DFT results

Task: estimate the DFT (PBEsol) result for MoK<sub>2</sub>OCl<sub>5</sub> (I4mm, No. 107) (-2% uniaxial strain parallel to [100]).
Answer: directional harmonic mean hole mass ⟨1/m<sub>h</sub>*⟩⁻¹ 1.897 m_0, largest atomic spin magnetic moment 0.807 Bohr magnetons, E<sub>strain</sub> 0.746 meV per atom and longitudinal stress in uniaxial tension (+) or compression (−) -0.438 GPa

In the lab, NbS2 (phase not stated) shows a formation enthalpy of -356 kJ/mol, or -1.23 eV/atom (298.15 K).
Task: estimate the rMS-RPBEl result for 1T-NbS<sub>2</sub> (remark: doubtful: it includes the strain energy of another functional's geometry).
Answer: enthalpy of formation -0.9 eV atom⁻¹

Q: What does r2SCAN meta-GGA give for TaHfGe (P4/nmm, No. 129) (pressure: 2.5 GPa)?
A: The ΔV/V<sub>0</sub> is -1.413 %.

Task: estimate the r2SCAN+D3(BJ) result for C10H8Br2Cl2N2Pd (P-1).
Answer: longest H–neighbour distance in the first coordination sphere 1.081 Å

Q: What does r2SCAN meta-GGA give for Co<sub>6</sub>Nb<sub>4</sub>Ta<sub>3</sub> (R-3m, No. 166) ((0001)-plane biaxial strain: -0.75%)?
A: The relative change in the (0001) interplanar spacing is 0.618 %.

Task: estimate the GW (G0W0@r2SCAN) result for PtCdSr<sub>3</sub>O<sub>6</sub> (C2/c, No. 15) (at the lattice parameters of Sr<sub>3</sub>CuPtO<sub>6</sub>).
Answer: calculated E<sub>g</sub>^dir 4.037 eV

Q: What does DFT-LDA give for Co<sub>3</sub>ZrGe<sub>2</sub>Si<sub>2</sub> (Pm, No. 6) (remark: doubtful: it includes the strain energy of another functional's geometry)?
A: The enthalpy of formation is -0.4 eV atom⁻¹.

In the lab, C2H8N4O3 (P21/c) at ambient pressure shows a volume of 8.65 Å³/atom (293 K, diffraction).
Q: What does HSE06+D3(BJ) give for C<sub>2</sub>H<sub>8</sub>N<sub>4</sub>O<sub>3</sub> (P2<sub>1</sub>/c, No. 14) (pressure: 1 GPa)?
A: The volume is 8 Å³/atom.

Q: What does PET-OMAD-S (machine-learned potential) give for AlTi<sub>5</sub>C<sub>2</sub> (P-6m2, No. 187)?
A: The C44 is 63.49 GPa, the Poisson's ratio ν<sub>H</sub> in the Hill approximation is 0.244, the longitudinal sound speed in the polycrystalline material is 7.274 km/s, the transverse acoustic velocity v<sub>T</sub> in polycrystalline form is 4.234 km/s and the Debye temperature from elastic constants is 583.9 K.

Task: estimate the MACE-MPA-0 (machine-learned potential) result for MnAg<sub>2</sub>MgO<sub>4</sub> (P2/m, No. 10) ((001)-plane biaxial strain: -0.75%).
Answer: E<sub>strain</sub> 0.981 meV per atom and mean in-plane stress (negative in compression) -1.713 GPa

Task: estimate the MACE-MPA-0 (machine-learned potential) result for Al<sub>4</sub>SbSe<sub>3</sub> (I4/mmm, No. 139).
Answer: enthalpy of formation -0.4 eV atom⁻¹

Task: estimate the HSE06 hybrid DFT result for Mn<sub>5</sub>Pb<sub>3</sub>S<sub>8</sub> (P3m1, No. 156) (remark: not the ground state).
Answer: largest atomic spin magnetic moment 4.539 Bohr magnetons

Q: What does WC give for AlGa<sub>2</sub>MgCa (I-4m2, No. 119)?
A: The DOS near E<sub>F</sub> (about ±0.2 eV) is 0.251 states/eV per atom.

Q: What does r2SCAN+D3(BJ) give for H<sub>8</sub>TiAs<sub>2</sub>F<sub>6</sub> (P-3m1, No. 164) (remark: doubtful)?
A: The electron effective mass is 6.32 m_0.

Q: What does DFT (PBEsol) give for FePb<sub>2</sub>H<sub>6</sub> (Fm-3m, No. 225)?
A: The directional harmonic mean hole mass ⟨1/m<sub>h</sub>*⟩⁻¹ is 0.652 m_0, the Hill shear modulus is 11.61 GPa, the VRH-averaged elastic modulus E is 32.65 GPa, the C11 is 101.9 GPa and the C12 is 36.50 GPa.

Task: estimate the Stillinger-Weber (force field) result for Hg<sub>2</sub>Cd<sub>5</sub>Te<sub>7</sub> (R3m, No. 160).
Answer: C44 16.50 GPa, Poisson's ratio ν<sub>H</sub> in the Hill approximation 0.312, longitudinal sound speed in the polycrystalline material 3.208 km/s, transverse acoustic velocity v<sub>T</sub> in polycrystalline form 1.676 km/s and Debye temperature from elastic constants 172.5 K

Task: estimate the MACE-MPA-0 (machine-learned potential) result for Fe<sub>3</sub>TiHfSb<sub>2</sub> (R3m, No. 160).
Answer: C44 83.41 GPa, Poisson's ratio ν<sub>H</sub> in the Hill approximation 0.304, longitudinal sound speed in the polycrystalline material 5.399 km/s, transverse acoustic velocity v<sub>T</sub> in polycrystalline form 2.865 km/s and Debye temperature from elastic constants 381.3 K

Task: estimate the DFT (PBEsol) result for ScLu<sub>3</sub>Sb<sub>4</sub> (Pm-3m, No. 221) (+3% uniaxial strain parallel to [111]).
Answer: longitudinal stress in uniaxial tension (+) or compression (−) 1.685 GPa

Task: estimate the MACE-MPA-0 (machine-learned potential) result for PdVTa<sub>4</sub> (Amm2, No. 38) (+3% uniaxial strain parallel to [100]).
Answer: E<sub>strain</sub> 5.265 meV per atom and longitudinal stress in uniaxial tension (+) or compression (−) 3.323 GPa

Q: What does rev-vdW-DF2 give for ZrMo<sub>2</sub>Se<sub>5</sub>Te (P3m1, No. 156)?
A: The enthalpy of formation is -0.6 eV atom⁻¹.

Task: estimate the r2SCAN+SOC result for AlPtCoRu (F-43m, No. 216).
Answer: DOS near E<sub>F</sub> (about ±0.2 eV) 0.701 states/eV per atom, largest atomic spin magnetic moment 1.726 Bohr magnetons and maximum absolute local orbital moment 0.118 Bohr magnetons

When TiCaF5 (C2/c) is measured, the volume is 14.94 Å³/atom (293 K, diffraction).
Q: What does r2SCAN meta-GGA give for TiCaF<sub>5</sub> (C2/c, No. 15)?
A: The volume is 15 Å³/atom.

Task: estimate the rVV10 result for C<sub>4</sub>H<sub>5</sub>N<sub>3</sub>Se<sub>5</sub> (P-1, No. 2).
Answer: calculated E<sub>g</sub>^dir 0.987 eV

Q: What does DFT (PBEsol) give for Co2AgCu (P4mm)?
A: The VRH-averaged elastic modulus E is 178.3 GPa, the C11 is 274.8 GPa, the C12 is 93.18 GPa, the C13 is 144.7 GPa, the C33 is 205.7 GPa and the C44 is 90.40 GPa.